compound, symmetry, theory, V/N [A^3/atom], measured
O'3-NaNiO2, "C2/m, #12", r2SCAN, 9.7, volume = 9.98 Å³/atom (diffraction)